First-principles data

Q: What does RPBE give for D022 VNi3 [I4/mmm]?
A: The magnetization M is 0.00 μB/atom.

Q: What does BEEF-vdW give for ZrCl3 [P6_3/mcm]?
A: The magnetization M is 0.00 μB/atom.

Task: estimate the revPBE result for spinel CuRh2S4.
Answer: magnetization M 0.00 μB/atom

Q: What does HSE06 give for 312 MAX phase Ti3GeC2?
A: The magnetization M is 0.00 μB/atom.

Task: estimate the vdW-DF-cx result for melonite (NiTe2).
Answer: magnetization M 0.00 μB/atom

Q: What does LDA give for Yb2Ni12P7 [P-6]?
A: The magnetization M is 0.00 μB/atom.

Task: estimate the B3LYP result for CrAs [Pnma] (remark: in its own antiferromagnetic order).
Answer: magnetization M 0.00 μB/atom
Measurements on CrAs (zincblende, F-43m) find a saturation moment per atom of 1.5 μB (film, 300 K, epitaxial on GaAs(001), field in plane, SQUID magnetometry).

Q: What does HSEsol give for spinel Yb2CdS4 (remark: in its own antiferromagnetic order)?
A: The magnetization M is 0.00 μB/atom.

Task: estimate the B3LYP result for α-Li2IrO3.
Answer: magnetization M 0.00 μB/atom

Task: estimate the r²SCAN+D3 result for Ti4O7 [P-1] (remark: in its own antiferromagnetic order).
Answer: magnetization M 0.00 μB/atom

Q: What does revPBE+D3 give for trippkeite (CuAs2O4)?
A: The magnetization M is 0.14 μB/atom.
As measured, CuAs2O4 (P42/mbc) has a saturation moment per atom of 0.15 μB (tetragonal trippkeite (schafarzikite type), 1.85 K, SQUID magnetization).

Q: What does PBE+D3 give for CeRhIn5 [P4/mmm]?
A: The magnetization M is 0.13 μB/atom.

Q: What does PBEsol give for CrCl2 [Pnnm] (remark: in its own antiferromagnetic order)?
A: The magnetization M is 0.00 μB/atom.

Q: What does optB88-vdW give for alpha-NiS [P63/mmc]?
A: The magnetization M is 0.00 μB/atom.

Q: What does vdW-DF2 give for NaCrSi2O6 [C2/c] (remark: in its own antiferromagnetic order)?
A: The magnetization M is 0.00 μB/atom.

Q: What does revTPSS give for Cr3Si-type Nb3Al?
A: The magnetization M is 0.00 μB/atom.

Q: What does AM05 give for TiBr2 [P-3m1] (remark: it relaxed far from the starting structure)?
A: The magnetization M is 0.00 μB/atom.

Task: estimate the HSE06+D3 result for cubic Laves phase SmRh2 (remark: 4f moments left out).
Answer: magnetization M 0.00 μB/atom
When it is measured, the saturation moment per atom is 0.177 μB (cubic Laves).

Task: estimate the B3LYP result for Ni3TeO6 [R3] (remark: in its own antiferromagnetic order).
Answer: magnetization M 0.00 μB/atom

Task: estimate the r²SCAN+D4 result for YGa [Cmcm].
Answer: magnetization M 0.13 μB/atom

Task: estimate the HSE06+D3 result for CeTe3 [Cmcm].
Answer: magnetization M 0.25 μB/atom

Task: estimate the revPBE+D3 result for α-Mn2O3 [Pbca] (remark: D3 may have made this false; in its own antiferromagnetic order).
Answer: magnetization M 0.00 μB/atom

Task: estimate the r²SCAN+rVV10 result for filled skutterudite LaOs4Sb12.
Answer: magnetization M 0.00 μB/atom

Q: What does vdW-DF3-opt2 give for A15 Cr3Ga?
A: The magnetization M is 0.00 μB/atom.